Simulation summary

Q: What does PET-OMat-S (machine-learned potential) give for Ru₄RhNi intermetallic [P3m1] (under an applied pressure of 5 GPa)?
A: The atomic volume is 13 Å^3/atom.

Q: What does rev-vdW-DF2 give for Co2S [Cmcm] (at 6 GPa)?
A: The atomic volume is 13 Å^3/atom.

Task: estimate the PBEsol result for Ag₄PdCu₃ intermetallic [C2/m].
Answer: atomic volume 15 Å^3/atom

Q: What does PET-OMAD-S (machine-learned potential) give for Cu₃Mo₁₃ intermetallic [Amm2]?
A: The atomic volume is 15 Å^3/atom.

Q: What does r²SCAN give for Pb₃HgSSe₃ [Pm]?
A: The atomic volume is 33 Å^3/atom.

Q: What does PBEsol give for YPdSb₂ (yttrium palladium antimonide) [P4/nmm]?
A: The atomic volume is 23 Å^3/atom.

Task: estimate the r2SCAN+D3(BJ)-ATM result for C6H6O4 [P21] (at 4 GPa).
Answer: atomic volume 8 Å^3/atom
As measured, C6H6O4 (P21) at ambient pressure has a volume of 9.73 Å³/atom (173 K, diffraction).

Q: What does GAM give for ordered TaW₀.₂Mo₀.₈ [P4/mmm]?
A: The atomic volume is 17 Å^3/atom.